[r2SCAN meta-GGA] Ag4 Au1 Sn1 (C2): lattice constant a = 8.990 Å, b lattice parameter = 5.032 Å, c-axis length = 5.660 Å, ρ_calc = 11.33 g/cm³, mean distance to the closest neighbouring atom = 2.910 Å, angle β between the conventional lattice vectors a and c = 121.2 degrees
[r2SCAN+D3(BJ)-ATM] Al2 O6 W1 (P-31m): heat of formation = -2.86 eV atom⁻¹
[SOGGA] β-PbO2 (P42/mnm), -1.5% uniaxial strain along [100] (remark: doubtful: the cells may differ in a second way, such as a distortion that only some of them made, so their differences needn't come from the stated change; without LO-TO splitting): highest-frequency Γ mode without LO–TO splitting = 618 1/cm [expt.: unstrained PbO2 (P42/mnm): highest zone-centre phonon 653 cm⁻¹ (Raman)]
[r2SCAN+D3(BJ)] In4N3Sb (P3m1), on the lattice of In4N3As: electronic DOS in a window of about ±0.2 eV centered on the Fermi energy = 0.207 states/eV per atom